Simulation summary

Au₂GaTe₃ [Cc] by hybrid DFT (HSE06) (remark: doubtful: it includes the strain energy of another functional's geometry) => E_f -0.2 eV/atom
GaInS₂Se [Cm] by DFT-PBEsol => E_f -0.6 eV/atom
CuPd [Pnma] by mBEEF (remark: doubtful: it includes the strain energy of another functional's geometry) => E_f -0.1 eV/atom; vs experiment: CuPd (Pm-3m): formation enthalpy -25.3 kJ/mol
BeHg₂PbTe₄ [R3m] by SOGGA => E_f -0.1 eV/atom